- SnTi2HfS8 (P3m1): HSE06+D3 a-axis lattice constant 3.521 Å, c-axis length 24.09 Å, crystallographic density D_x 4.170 g/cm³, average nearest-neighbor distance ⟨d_NN⟩ 2.478 Å, shortest Hf–neighbor distance in the first coordination shell 2.511 Å, maximum first-shell Hf–neighbour separation r_max 2.512 Å
- Bi4Sn3 (P-43m), pressure: 2 GPa: r²SCAN a-axis lattice constant 6.310 Å, crystallographic density D_x 7.878 g/cm³, average nearest-neighbor distance ⟨d_NN⟩ 2.910 Å
- Ta4Rh (I4/m): r²SCAN a-axis lattice constant 7.183 Å, c-axis length 3.321 Å, crystallographic density D_x 16.02 g/cm³, average nearest-neighbor distance ⟨d_NN⟩ 2.802 Å
- AgNi3O4 (Fm-3m): PBE+U a-axis lattice constant 9.371 Å
- GaIn5P4Sb2 (Cm), under biaxial strain of -0.8% in the (001) plane: r²SCAN a-axis lattice constant 15.77 Å, b-axis length 4.221 Å, c-axis length 10.24 Å, crystallographic density D_x 5.117 g/cm³, average nearest-neighbor distance ⟨d_NN⟩ 2.539 Å, shortest Ga–neighbor distance in the first coordination shell 2.369 Å
- Ge5Si8C (R3m): r²SCAN a-axis lattice constant 3.812 Å, c-axis length 65.53 Å, crystallographic density D_x 3.623 g/cm³, average nearest-neighbor distance ⟨d_NN⟩ 2.295 Å, shortest Si–neighbor distance in the first coordination shell 2.266 Å, maximum first-shell Si–neighbour separation r_max 2.399 Å
- Cd2CaP2 (P-3m1), under biaxial strain of +1% in the (0001) plane: GGA-PBEsol a-axis lattice constant 4.295 Å, c-axis length 6.882 Å, crystallographic density D_x 4.938 g/cm³, average nearest-neighbor distance ⟨d_NN⟩ 2.689 Å, shortest Cd–neighbor distance in the first coordination shell 2.618 Å, maximum first-shell Cd–neighbour separation r_max 3.135 Å; vs measured: unstrained Cd2CaP2 (CaAl2Si2 type, P-3m1): density = 4.87 g/cm³ (X-ray density, X-ray diffraction); unstrained Cd2CaP2 (P-3m1): a = 4.277, c = 7.031 Å (diffraction)
- Ga2K2As3 (P21/c), [100] axis strained uniaxially by +0.75%: HSE a-axis lattice constant 13.95 Å, b-axis length 6.776 Å, c-axis length 15.76 Å, crystallographic density D_x 3.946 g/cm³, average nearest-neighbor distance ⟨d_NN⟩ 2.702 Å, shortest K–neighbor distance in the first coordination shell 3.168 Å; vs measured: Ga2K2As3 (P21/c): a = 13.782, b = 6.739, c = 15.644 Å (diffraction structure determination, on the paper's own axes)
- AgLuO2 (P63/mmc): HSE a-axis lattice constant 3.435 Å, c-axis length 12.45 Å, crystallographic density D_x 8.215 g/cm³, average nearest-neighbor distance ⟨d_NN⟩ 2.110 Å
- BaBF5 (Pmn21), under biaxial strain of +1% in the (001) plane: HSE a-axis lattice constant 5.057 Å, b-axis length 8.677 Å, c-axis length 4.485 Å, crystallographic density D_x 4.103 g/cm³, average nearest-neighbor distance ⟨d_NN⟩ 1.767 Å, shortest B–neighbor distance in the first coordination shell 1.376 Å
- InNi8Ca3 (R3m), pressure: 15 GPa: r²SCAN a-axis lattice constant 4.807 Å, c-axis length 23.67 Å, crystallographic density D_x 7.411 g/cm³, average nearest-neighbor distance ⟨d_NN⟩ 2.521 Å, shortest Ni–neighbor distance in the first coordination shell 2.369 Å, maximum first-shell Ni–neighbour separation r_max 2.438 Å
- MoH3F3 (R3m): HSE06+D3 a-axis lattice constant 6.446 Å, c-axis length 4.835 Å, crystallographic density D_x 4.465 g/cm³, average nearest-neighbor distance ⟨d_NN⟩ 1.767 Å, shortest F–neighbor distance in the first coordination shell 2.075 Å, maximum first-shell F–neighbour separation r_max 2.302 Å
- ZrHfSe10 (Amm2): r²SCAN+D3(BJ) a-axis lattice constant 12.33 Å, b-axis length 3.693 Å, c-axis length 13.75 Å, crystallographic density D_x 5.617 g/cm³, average nearest-neighbor distance ⟨d_NN⟩ 2.540 Å, shortest Hf–neighbor distance in the first coordination shell 2.713 Å
- B2 AlIr (Pm-3m): r²SCAN a-axis lattice constant 2.994 Å, crystallographic density D_x 13.56 g/cm³, average nearest-neighbor distance ⟨d_NN⟩ 2.593 Å, shortest Al–neighbor distance in the first coordination shell 2.593 Å, maximum first-shell Al–neighbour separation r_max 2.593 Å; vs measured: a = 2.983 Å (CsCl type), density = 13.709 g/cm³ (X-ray)
- Ga2La (P6/mmm), under biaxial strain of -1.2% in the (11-20) plane: GGA-PBEsol a-axis lattice constant 4.264 Å, c-axis length 4.315 Å, crystallographic density D_x 6.743 g/cm³, average nearest-neighbor distance ⟨d_NN⟩ 2.727 Å, shortest Ga–neighbor distance in the first coordination shell 2.460 Å, maximum first-shell Ga–neighbour separation r_max 2.479 Å; vs measured: unstrained Ga2La (C32, P6/mmm): a = 4.33, c = 4.4 Å
- Hg4SSe2Te (Pmm2), pressure: 2 GPa: GGA-PBEsol a-axis lattice constant 4.309 Å, b-axis length 8.625 Å, c-axis length 6.090 Å, crystallographic density D_x 8.217 g/cm³, average nearest-neighbor distance ⟨d_NN⟩ 2.595 Å, average distance from the Hg site to its 4 nearest neighbors 2.643 Å